Simulation summary

Formula & Symmetry & Case & observed & Functional & Remark & Result \\
\hline
LaBi2O4Cl & P4/mmm & - & - & Slack's formula on r2SCAN+rVV10's elastic constants & - & lattice thermal conductivity at 300 K by Slack's formula 3.1 W/(m K) \\
orthorhombic SnAsSe & Pnna, orthorhombic & - & - & AMSET (on r2SCAN's bands) & - & mobility of electrons in the photodiode 107.0 cm²/(V s); mobility of holes in the photodiode 28.5 cm²/(V s) \\
InSiTe3 & P-31m & - & - & r2SCAN+rVV10 & - & bulk modulus 27 GPa \\
MgFeGaO4 & P4122 & - & - & r²SCAN & - & lowest optical vibration 134 cm⁻¹ \\
orthorhombic La$_{4}$GeP$_{2}$ & Cmcm, orthorhombic & - & - & r2SCAN, for the best-conducting or the mean polarisation & above a zero of ε1 at 0.88 eV that is too damped to count & energy of the lowest plasmon for the best-conducting or the mean polarisation 12.41 eV \\
orthorhombic Sr$_{5}$Nb$_{5}$O$_{17}$ & Pnnm, orthorhombic & - & - & r²SCAN & - & spin polarisation of the current, negative for the minority spin 0.00 %; lowest plasma frequency of any direction 0.14 eV; highest plasma frequency of any direction 2.42 eV; resistivity times mean free path 86.7 10⁻¹⁶ Ω m²; resistivity times mean free path, along the best axis 31.9 10⁻¹⁶ Ω m²; root-mean-square Fermi velocity 2.70 10⁵ m/s \\
tetragonal LaNi$_{2}$In$_{2}$ & P4/nmm, tetragonal & (112) facet, NM calculation & - & r²SCAN & - & work function 3.87 eV \\
orthorhombic KGaTe & Imma, orthorhombic & - & - & HSE & - & calculated band gap 0.00 eV \\
Lu3Os & Pnma & - & - & anisotropic Eliashberg theory in r2SCAN & - & superconducting temperature by anisotropic Eliashberg theory in r2SCAN 0.0 K \\
cubic ZrIrBi & F-43m, cubic & - & - & r²SCAN & - & density 12.23 g/cm³; energy above competing phases -137 meV/atom; cohesive energy 5.80 eV/atom \\
MgO & Fm-3m & - & thermal conductivity 60 W/(m K) (295 K) & Boltzmann equation in r2SCAN & - & share of the lattice thermal conductivity that is tunnelling between modes at 300 K by the Boltzmann equation in r2SCAN 0.40 %; ratio of the best direction's lattice thermal conductivity to the worst's at 300 K by the Boltzmann equation in r2SCAN 1.00; lattice thermal conductivity in its worst direction at 300 K by the Boltzmann equation in r2SCAN 58.11 W/(m K); mean width of the phonons, as a share of their frequency, at 300 K by the Boltzmann equation in r2SCAN 0.72 %; mean lattice thermal conductivity in r2SCAN at 300 K 58.11 W/(m K) \\
wolframite-type NiMoO$_{4}$ & P2/c, monoclinic & - & - & Boltzmann equation in the hybrid HSE06 & without scattering by spins & ratio of the lattice thermal conductivity in HSE06 at 300 K in the best direction to that in the worst 2.18; lattice thermal conductivity in HSE06 at 300 K in the worst direction 4.43 W/(m K); mean lattice thermal conductivity at 300 K by the Boltzmann equation in HSE06 6.72 W/(m K) \\
monoclinic Na$_{2}$In$_{2}$GeS$_{6}$ & Cc, monoclinic & - & band gap 3.17 eV (powder, 298 K, UV-vis diffuse reflectance) & DD-r2SCANH with spin-orbit coupling & - & calculated band gap 4.18 eV \\
BaMnS2 & Pnma & - & - & r2SCAN with the gap of HSE06, with independent particles & - & film's extinction coefficient k at 193 nm 1.03; film's refractive index n at 193 nm 2.36 \\
hexagonal Ti$_{2}$GaN & P6$_{3}$/mmc, hexagonal & - & - & r2SCAN+rVV10, for the best-conducting or the mean polarisation & above a zero of ε1 at 0.64 eV that is too damped to count & energy of the lowest plasmon for the best-conducting or the mean polarisation 15.87 eV \\
tetragonal AgCuInGaTe$_{4}$ & I-4, tetragonal & - & - & HSE06+D3 & - & volume 29.1 Å³/atom \\
tetragonal Rb$_{4}$PaO$_{5}$ & I4, tetragonal & (110) facet & - & r²SCAN & - & surface energy 0.25 J/m2 \\
hexagonal BaSnGe$_{3}$O$_{9}$ & P-6c2, hexagonal & - & - & r²SCAN & - & density 4.79 g/cm³; energy above competing phases 7 meV/atom; cohesive energy 5.13 eV/atom \\
Ti3Sn7O20 & Cmmm & - & - & r2SCAN with the gap of HSE06, with independent particles & - & film's extinction coefficient k at 248 nm 0.83; film's refractive index n at 248 nm 2.51 \\
ScGa3N4 & Cm & - & - & HSE & - & calculated least direct gap 3.42 eV; calculated band gap with spin-orbit coupling 3.37 eV \\
trigonal SrAl$_{2}$H$_{2}$ & P-3m1, trigonal & - & - & r²SCAN & - & density 2.82 g/cm³; energy above competing phases 29 meV/atom; cohesive energy 3.10 eV/atom; states at Fermi level 0.05 per eV per atom \\
orthorhombic La$_{2}$SiP & Cmcm, orthorhombic & - & - & r²SCAN & without scattering by electrons; metallic, and in good metals electrons carry most of the heat; the lattice part leaves out scattering by electrons, so may be too high & lattice thermal conductivity along a at 600 K by the Boltzmann equation in r2SCAN 5.65 W/(m K); lattice thermal conductivity along b at 600 K by the Boltzmann equation in r2SCAN 1.93 W/(m K); lattice thermal conductivity along c at 600 K by the Boltzmann equation in r2SCAN 5.19 W/(m K); mean lattice thermal conductivity with one isotope of each element at 600 K by the Boltzmann equation in r2SCAN 4.26 W/(m K); lattice thermal conductivity in its best direction at 600 K by the Boltzmann equation in r2SCAN 5.65 W/(m K) \\
Ca2VN3 & C2/c & (10-1) surface & - & r²SCAN & - & surface energy 1.21 J/m2 \\
TaNbS4 & Pm & - & - & r2SCAN+rVV10 & - & density 5.65 g/cm³; energy above competing phases -4 meV/atom \\